First-principles data

Within r2SCAN meta-GGA, an Au3In3Sn(0001) slab (R-3) (11.3-Å-thick slab) is found to have a surface energy of 0.5 J/m2.
Within DFT (PBEsol), Ba substituting for La in La2Cu2O5 (P42/m) (1 in 8) is found to have a density of states within about 0.4 eV of the Fermi level of 0.377 states/eV per atom.
Experimentally, RbScO2 (P63/mmc) has a volume of 14.63 Å³/atom (diffraction). Within r2SCAN meta-GGA, RbScO2 (I-42d) is found to have a volume of 19 Å³/atom.
Within DFT-LDA, Zn4Cd6SeSTe8 (P1) is found to have an electron effective mass of 0.06 m_e.
A Fe-for-Ag substitution (site 2 of 2) in Ag3PSe4 (Pmn21) (1-in-12 replacement) was studied in r2SCAN meta-GGA, where its calculated widest gap near the Fermi level equals 0.230 eV and its calculated gap between filled and empty levels equals 0.144 eV.
Within HSE06 hybrid DFT, an In4GaP4As(010) slab (Imm2) (8.2-Å-thick slab) is found to have an ionization potential of 5.5 eV.
a FeCoNi2(10-10) slab (P-3m1) (6.4-Å-thick slab) was studied in HISS, where its work function equals 4.4 eV.
Within r2SCAN+SOC, a RbWCl6(11-20) slab (R-3m) (9.5-Å-thick slab) is found to have a density of states within about 0.2 eV of the Fermi level of 1.168 states/eV per atom.